B3LYP gives BaNd2ZnO5 in I4/mcm (remark: 4f levels left out) a computed band gap of 5.00 eV.
When AgGaO2 (Pna21) is measured, the volume is 13.59 Å³/atom (293 K, diffraction). LAK gives α-AgGaO2 in R-3m a volume of 12.5 Å³/atom.